Simulation summary

With r2SCAN meta-GGA, we obtain for Si2C3H6 [R-3c] an E_f of -0.12 eV per atom. Calculations on tetragonal copper nitrate [P4_12_12] with r2SCAN+U+rVV10 (remark: the magnetic order is undecided) yield a maximum local magnetic moment of 0.65 Bohr magnetons, a saturation magnetisation μ_0M_s of 0.09 T and a lowest energy among non-FM spin configurations, referenced to FM of 0.0 meV per magnetic atom. Calculations on SmTiGe [P4/nmm] with r2SCAN meta-GGA yield a calculated density of 6.82 g/cm^3, a decomposition energy (negative if stable) of 9 meV/atom and a density of states at the Fermi energy of 0.41 per eV per atom. With r2SCAN+rVV10, we obtain for the (110) surface of CuSi2N3 [Cmc21] a surface energy σ of 1.97 J/m². With r2SCAN meta-GGA, we obtain for rhombohedral Li3LaPt2In2 [R-3m] a calculated energy gap of 0.00 eV. Calculations on a cubic MgNiIrIn(110) slab [F-43m] (non-spin-polarized) with GGA-PBEsol yield a surface energy σ of 1.42 J/m². Calculations on a cubic Ti8W17Al7(111) slab [Fm-3m] with r2SCAN meta-GGA yield a surface energy σ of 2.45 J/m². With r2SCAN meta-GGA, we obtain for orthorhombic CsBaVO4 [Pnma] an area-weighted mean surface energy from the Wulff construction of 0.43 J/m², a Wulff area ratio A_{hkl}/A_total for the dominant form of 45 %, a Wulff shape flatness of 1.15, an elongation of the Wulff polyhedron of 1.04, a sphericity of the equilibrium crystal shape of 0.93 and a 5 nm particle formation energy of -2.796 eV per atom. Calculations on a triclinic Rh5Bi8(110) slab [P-1] with r2SCAN meta-GGA yield a surface energy σ of 0.66 J/m². With DFT-LDA, we obtain for tetragonal HfPt5In [P4/mmm] a magnetization M of 0.00 μ_B/atom. Calculations on NiV2O6 [Pmc21] with r2SCAN+U (remark: the magnetic order is undecided) yield a maximum local magnetic moment of 1.68 Bohr magnetons, a saturation magnetisation μ_0M_s of 0.21 T and a lowest energy among non-FM spin configurations, referenced to FM of 0.0 meV per magnetic atom. With r2SCAN+rVV10, we obtain for hexagonal Na3SeS2 [P-62m] an E_f of -1.00 eV per atom. With GGA-PBEsol, we obtain for a trigonal Au2Al3Pb(0001) slab [P-3m1] a work function of 3.88 eV. With HSE06 hybrid DFT, we obtain for monoclinic InAlS2 [C2/c] a calculated energy gap of 2.27 eV. Calculations on antiperovskite Ca3SnO with r2SCANh yield a calculated minimum vertical gap between the valence and conduction bands of 0.49 eV, a calculated density of 3.79 g/cm^3 and a decomposition energy (negative if stable) of -58 meV/atom. With HSE06 with spin-orbit coupling where it matters, averaged at 300 K, over all directions, we obtain for Ag2MgSn2Cl8 [P-1] an average effective mass of holes with the HSE06 hybrid functional of 1.45 m₀. Calculations on the (210) surface of AlF3 [Pm-3m] with r2SCAN meta-GGA yield a surface energy σ of 1.00 J/m². With HSE06 hybrid DFT, we obtain for LuIn3O6 [I212121] a calculated energy gap of 3.13 eV. With r2SCAN meta-GGA, we obtain for an orthorhombic Hf2ZrC3(103) slab [Immm] (remark: on (103), N next to Hf, H to C) a NH3 dissociated-state energy with the fragments next to each other (r2SCAN meta-GGA) of -0.51 eV. Calculations on a triclinic Pb6La2HfSn2Te13(30-1) slab [P-1] with r2SCAN+rVV10 yield a surface energy σ of 0.39 J/m². Calculations on K2BaAu4 [R-3m] with r2SCAN meta-GGA yield a magnetization M of 0.00 μ_B/atom. With G0W0@r2SCAN, we obtain for orthorhombic Zr3O3N2 [Cmcm] an offset of the lowest direct bandgap above the fundamental bandgap in one-shot GW before excitonic corrections of 0.18 eV. Calculations on trigonal Hg2TaF6 [P-31c] with r2SCAN+rVV10 yield a magnetization M of 0.00 μ_B/atom. With r2SCAN meta-GGA, we obtain for tetragonal HfTa2C3 [P4/nmm] a rigidity modulus of 222 GPa and a tensile modulus of 535 GPa. Calculations on a monoclinic K3NaSn2S6(10-1) slab [C2/m] with r2SCAN+rVV10 yield an ionisation energy of 5.02 eV. With HSE06 hybrid DFT, we obtain for cubic lithium orthotantalate [I-43m] a calculated minimum vertical gap between the valence and conduction bands of 6.14 eV, a calculated density of 5.94 g/cm^3 and a decomposition energy (negative if stable) of -19 meV/atom. In experiments on Li3TaO4 (alloy, Fm-3m), the smallest direct gap is 4.95 eV (diffuse reflectance). With r2SCAN meta-GGA, we obtain for the (001) surface of Cs12Ag6Bi5AuCl36 [C2/m] a surface energy σ of 0.19 J/m². With r2SCAN meta-GGA, we obtain for SrSeO4 [P21/c] a K0 of 61 GPa. With r2SCAN meta-GGA, we obtain for LiSrCu [C2/m] an atomic volume of 26.9 A^3/atom. Calculations on a cubic Ir4Ga3Al(211) slab [Im-3m] with r2SCAN meta-GGA yield a surface energy σ of 1.61 J/m². With r2SCAN+U, we obtain for monoclinic Ca2CrTiO6 [P2_1/c] a magnetization M of 0.20 μ_B/atom. With r2SCAN meta-GGA, we obtain for a hexagonal Sc2Ga4O9(10-14) slab [P6_3/mcm] a surface energy σ of 1.44 J/m².